EuSe (Fm-3m): theory against experiment

Net moment
- measured: 3.35 μB (saturation moment per atom, 0 K)
- measured: 3.38 μB (saturation moment per atom)
- measured: 3.5 μB (saturation moment per atom)
- calculated, DFT-r2SCAN: 3.497 μB/atom
- calculated, DFT-PBE: 3.5 μB/atom
- calculated, PW91: 3.479 μB/atom
- calculated, DFT-PBEsol: 3.47 μB/atom
- calculated, DFT (LDA): 3.462 μB/atom

Band gap
- measured: 1.78 eV (optical gap, 298 K, optical absorption threshold)
- measured: 1.8 eV (NaCl structure, 4f7 to 4f6(5d6s)1 gap)
- measured: 1.85 eV (optical gap, 300 K, absorption edge, Eu 4f to 5d)
- calculated, DFT-r2SCAN: 0.00 eV
- calculated, DFT-PBE: 0.00 eV
- calculated, DFT (LDA): 0.00 eV
- calculated, DFT-PBEsol: 0.00 eV
- calculated, PW91: 0.00 eV

Volume
- measured: 29.66 Å³/atom (diffraction)
- calculated, MACE-MPA-0 (machine-learned potential): 28.69 Å³/atom
- calculated, DFT-PBEsol: 26.48 Å³/atom

Lattice constant a
- measured: 6.195 Å
- measured: 6.191 Å
- measured: 6.194 Å (cubic, 298.15 K)
- measured: 6.197 Å (NaCl type)
- calculated, DFT-PBEsol: 5.961 Å

Density
- measured: 6.45 g/cm³ (halite)
- measured: 6.455 g/cm³ (cubic)
- measured: 6.44 g/cm³ (rock salt)
- calculated, DFT-PBEsol: 7.241 g/cm³

Formation energy
- measured: -392.5 kJ/mol, or -2.034 eV/atom (formation enthalpy)
- calculated, MACE-MPA-0 (machine-learned potential): -2.068 eV/atom
- calculated, DFT-PBEsol: -2.089 eV/atom